Simulation summary

PET-OMat-S (machine-learned potential) run on ordered Ga0.5Al0.5N (No. 123), at a pressure of 20 GPa finished: mean phonon thermal conductivity κ_ph at a temperature of 300 K = 46.02 W/m-K, in-plane (⊥ c) lattice thermal conductivity at room temperature = 48.79 W/m-K, lattice thermal conductivity κ_L along c at room temperature = 40.46 W/m-K, mean phonon thermal conductivity κ_ph at room temperature, excluding phonon-isotope scattering = 46.66 W/m-K
PET-OMat-S (machine-learned potential) run on ScInN2 (P4/mmm), at 3 GPa finished: mean phonon thermal conductivity κ_ph at a temperature of 300 K = 15.09 W/m-K, in-plane (⊥ c) lattice thermal conductivity at room temperature = 16.46 W/m-K, lattice thermal conductivity κ_L along c at room temperature = 12.36 W/m-K, mean phonon thermal conductivity κ_ph at room temperature, excluding phonon-isotope scattering = 15.11 W/m-K
PET-MAD-S 1.6 (machine-learned potential) run on carbon (No. 227), -1% equibiaxial strain in (001) finished: mean phonon thermal conductivity κ_ph at a temperature of 300 K = 2399 W/m-K, in-plane (⊥ c) lattice thermal conductivity at room temperature = 2376 W/m-K, lattice thermal conductivity κ_L along c at room temperature = 2447 W/m-K, mean phonon thermal conductivity κ_ph at room temperature, excluding phonon-isotope scattering = 3313 W/m-K; vs lab value: unstrained C (Fd-3m): thermal conductivity = 2200 W/(m K) (300 K); unstrained C (diamond, Fd-3m): thermal conductivity = 2000 W/(m K) (293 K)
PET-OMAD-S (machine-learned potential) run on RbBiS2 (No. 166) finished: mean phonon thermal conductivity κ_ph at a temperature of 300 K = 1.853 W/m-K, in-plane (⊥ c) lattice thermal conductivity at room temperature = 2.083 W/m-K, lattice thermal conductivity κ_L along c at room temperature = 1.391 W/m-K, mean phonon thermal conductivity κ_ph at room temperature, excluding phonon-isotope scattering = 1.856 W/m-K
PET-OMAD-S+D3(BJ) (machine-learned potential) run on ScAlN2 (R-3m), -1.6% biaxial strain in the (0001) plane finished: mean phonon thermal conductivity κ_ph at a temperature of 300 K = 35.53 W/m-K, in-plane (⊥ c) lattice thermal conductivity at room temperature = 37.33 W/m-K, lattice thermal conductivity κ_L along c at room temperature = 31.93 W/m-K, mean phonon thermal conductivity κ_ph at room temperature, excluding phonon-isotope scattering = 35.55 W/m-K
PET-MAD-S 1.6 (machine-learned potential) run on zinc-blende InP (F-43m), +1.5% uniaxial strain along [001] finished: mean phonon thermal conductivity κ_ph at a temperature of 300 K = 72.56 W/m-K, in-plane (⊥ c) lattice thermal conductivity at room temperature = 70.71 W/m-K, lattice thermal conductivity κ_L along c at room temperature = 76.25 W/m-K, mean phonon thermal conductivity κ_ph at room temperature, excluding phonon-isotope scattering = 73.25 W/m-K; vs lab value: InP (F-43m): thermal conductivity = 0.68 W/(cm K) (300 K, n-type); unstrained InP (cubic, F-43m): thermal conductivity = 68 W/(m K) (300 K); unstrained InP (zincblende, F-43m): thermal conductivity = 70 W/(m K) (298 K)
PET-MAD-S 1.6 (machine-learned potential) run on marcasite-type iron diselenide, +1.2% equibiaxial strain in (100) finished: mean phonon thermal conductivity κ_ph at a temperature of 300 K = 24.95 W/m-K, mean phonon thermal conductivity κ_ph at room temperature, excluding phonon-isotope scattering = 29.56 W/m-K; vs lab value: unstrained FeSe2 (Pnnm): thermal conductivity = 7.96 W/(m K) (polycrystal, 99.7% dense, 300 K, less the electrons' part, laser flash)
PET-MAD-S 1.6 (machine-learned potential) run on zincblende boron phosphide, at a pressure of 4 GPa finished: mean phonon thermal conductivity κ_ph at a temperature of 300 K = 507.7 W/m-K, mean phonon thermal conductivity κ_ph at room temperature, excluding phonon-isotope scattering = 562.5 W/m-K; vs lab value: BP (F-43m) at ambient pressure: thermal conductivity = 490 W/(m K)
PET-OMat-S (machine-learned potential) run on KLiTe (P4/nmm) finished: mean phonon thermal conductivity κ_ph at a temperature of 300 K = 1.890 W/m-K, in-plane (⊥ c) lattice thermal conductivity at room temperature = 2.212 W/m-K, lattice thermal conductivity κ_L along c at room temperature = 1.244 W/m-K, mean phonon thermal conductivity κ_ph at room temperature, excluding phonon-isotope scattering = 1.944 W/m-K
PET-OMat-S+D3(BJ) (machine-learned potential) run on cubic cadmium sulphide (No. 216) finished: mean phonon thermal conductivity κ_ph at a temperature of 300 K = 15.22 W/m-K, mean phonon thermal conductivity κ_ph at room temperature, excluding phonon-isotope scattering = 16.08 W/m-K; vs lab value: CdS (P63mc): thermal conductivity = 16 W/(m K) (300 K)
PET-OMat-S (machine-learned potential) run on rock-salt SrSe (Fm-3m), at 6 GPa finished: mean phonon thermal conductivity κ_ph at a temperature of 300 K = 25.12 W/m-K, mean phonon thermal conductivity κ_ph at room temperature, excluding phonon-isotope scattering = 26.99 W/m-K
PET-OMAD-S (machine-learned potential) run on Al3AsSb2 (P3m1), -1.5% uniaxial strain along [0001] finished: mean phonon thermal conductivity κ_ph at a temperature of 300 K = 25.66 W/m-K, in-plane (⊥ c) lattice thermal conductivity at room temperature = 27.15 W/m-K, lattice thermal conductivity κ_L along c at room temperature = 22.68 W/m-K, mean phonon thermal conductivity κ_ph at room temperature, excluding phonon-isotope scattering = 26.00 W/m-K